First-principles data

formula; symmetry; system; theory; remark; result; experiment
scandium sesquioxide; Pbcn; -; r2SCAN; -; r2SCAN high-frequency relative permittivity 4.57; Sc2O3 (Ia-3): electronic permittivity 4 (square of refractive index)
As2 B6 P1; Fddd; -; r2SCAN+rVV10; -; average volume per atom 12.3 Å3/atom; -
CdZn₂O₃ (cadmium zinc oxide); Imm2; -; r2SCAN; -; average volume per atom 13.1 Å3/atom; -
Ta₂W₃Si₁₀ (tantalum tungsten silicide); C2/m; (2 0 1)-oriented surface; r2SCAN; -; surface energy σ 2.36 J m⁻²; -
Sc-Ti-Ru compound ScTi₂Ru₃; Cmmm; -; r2SCAN; -; ΔEf -0.76 eV/atom; -
BaLa₂ZnTe₅ (barium lanthanum zinc telluride); I4/mcm; temperature: 900, bands: hse06, carriers: electrons, doping: 19; strained cells' stresses (r2SCAN); -; longitudinal modulus used as AMSET input 65 GPa; -
P3 Se10 Tb12; P1̄; -; r2SCAN; 4f moments left out; net magnetic moment μ 0.00 μ_B/atom; -
Fe₃Co₂NiSi₂ (iron cobalt nickel silicide); P4̄m2; -; r2SCAN+DMFT at 600 K with a fixed double counting, paramagnetic, with an assumed rate for phonons; -; "ρ(T = 600 K) calculated within DMFT 165 μΩ-cm; S (DMFT, 600 K) -35 uV/K"; -
Cs2Zn3SiTe6; C2/c; -; r2SCAN+rVV10; -; ΔEf -0.69 eV/atom; -
ZnIn₅O₈ (zinc indium oxide); F4̄3m; -; r2SCAN+rVV10; -; "minimum ħω_p over polarizations 3.07 eV; median-to-maximum ratio of the plasma frequencies along the three principal axes 1; flat-surface solar absorptance 68 %; T_vis (daylight, 200 nm thick film) 64 %; localized surface plasmon resonance quality factor −ε1/ε2 at 555 nm 0.00; spectral reflectance at 555 nm 2 %"; -
Ba₉Sn₅Br₁₆ (barium tin bromide); P3m1; -; r2SCAN, for the best-conducting or the mean polarisation; -; first plasmon energy Ep (best-conducting or mean polarisation) 2.45 eV; -
CdInPS; P3m1; temperature: 300, mass of: Cd, mass: 200.6; Boltzmann equation in PET-MAD, on a structure that the potential relaxed and DFT didn't, with Cd's mass set to 200.6; -; "proportion of lattice thermal conductivity due to intermode tunnelling at 300 K (Boltzmann transport, ML interatomic potential, modified mass for one element) 0.17 %; proportion of heat-carrying phonon scattering due to 4-phonon interactions at 300 K (Peierls-Boltzmann equation, machine-learning force field, one element assigned a different mass) 19.7 %; phonon MFP at 50% κL accumulation at 300 K from the MLIP-based BTE with the atomic mass of one element modified 104.0 nm; a-axis phonon thermal conductivity κph at T = 300 K (Boltzmann transport, machine-learned force field, one element's mass artificially changed) 14.36 W m-1 K-1; MLIP-based phonon thermal conductivity in the b direction at 300 K from Boltzmann transport theory with one element's mass artificially altered 14.36 W m-1 K-1; lattice thermal conductivity along the c axis at 300 K (BTE, machine-learning potential) with the atomic mass of one element changed 11.23 W m-1 K-1"; -
Ba2Ta8Nb7O32; R3; -; r2SCAN; -; average volume per atom 12.8 Å3/atom; -
Li₅Cu₂Ge₂ (lithium copper germanide); P3̄m1; -; r2SCAN; -; ΔEf -0.32 eV/atom; -
rutile germanium(IV) oxide; P4₂/mnm; temperature: 300; r2SCAN; -; "max. principal κL (300 K, BTE, r2SCAN) 62.24 W m-1 K-1; lattice contribution to the thermal conductivity at 300 K (directional average, single isotope per element, r2SCAN + BTE) 49.34 W m-1 K-1; 4ph scattering rate Γ_4ph normalised by the total rate for heat-carrying modes at 300 K (BTE with r2SCAN force constants) 2.4 %; κ-weighted median phonon MFP (r2SCAN, BTE, 300 K) 62.0 nm; a-axis lattice thermal conductivity at 300 K (r2SCAN, phonon BTE) 39.02 W m-1 K-1; b-axis κl at T = 300 K obtained by solving the BTE with the r²SCAN functional 39.02 W m-1 K-1"; GeO2 (P42/mnm): thermal conductivity 52.9 W/(m K) (film, 1100 nm, along c, 300 K, time-domain thermoreflectance)
Sn₆Bi₃Sb (tin bismuth antimonide); R3m; -; r2SCAN+rVV10; -; "D_calc 8.09 g/cm^3; energy relative to competing phases 65 meV/atom; cohesive energy Ec 3.06 eV/atom; D(EF) 0.49 per eV per atom"; -
delafossite copper(I) chromite; -; -; r2SCAN; -; "shear modulus 60 GPa; Young's modulus 161 GPa"; -
Cu₂Ti₃O₈ (copper titanium oxide); C2/m; -; HSE06, on the structure from r2SCAN+U; -; ion-clamped dielectric constant 5.04; -
Ag1 Ge2 O12 Sc2 Sr2 V1; I4₁/acd; -; PBEsol; -; ΔEf -2.54 eV/atom; -
lithium borocarbide; R3m; -; vdW-DF3-opt2; -; "D_calc 2.08 g/cm^3; energy relative to competing phases 47 meV/atom"; -
zinc tin nitride; P4̄m2; -; r2SCAN+rVV10; -; ΔEf -0.14 eV/atom; -
Co2AlGe2; P4/nmm; -; r2SCAN+rVV10; -; ΔEf -0.10 eV/atom; -
As4 Ga2 Mg1 Si1; I4̄2m; -; HSEsol; without LO-TO splitting; highest phonon wavenumber at q = 0 (without LO–TO splitting) 401 cm-1; -
DyLuO2S; P3m1; -; r2SCAN; -; "D_calc 8.41 g/cm^3; energy relative to competing phases 4 meV/atom"; -
As6 Pd1 Si12; R3̄; -; r2SCAN; -; energy relative to competing phases 114 meV/atom; -
Nb2MoGe2; P4/mbm; -; r2SCAN; -; "D_calc 8.74 g/cm^3; energy relative to competing phases 86 meV/atom; cohesive energy Ec 5.58 eV/atom; D(EF) 0.56 per eV per atom"; -
Ca4TlPb3; P4/mmm; -; r2SCAN; -; ΔEf -0.61 eV/atom; -
As1 In1 Se2 Zn2; P3m1; -; r2SCAN; -; r2SCAN high-frequency relative permittivity 8.06; -
Al2 Ge1 Se1; P4̄m2; -; HSE06; -; calculated E_gap 1.18 eV; -
Sr-Sn compound Sr₂Sn; Pnma; -; HSE06; -; calculated E_gap 0.59 eV; -
NaSrBi; P-62m; -; r2SCAN; -; "shear modulus 22 GPa; Young's modulus 52 GPa"; -
Ag₃Cu₈AuO₆ (silver copper gold oxide); C2/m; (1 0 1̄)-oriented surface; r2SCAN+U; -; surface energy σ 0.53 J m⁻²; -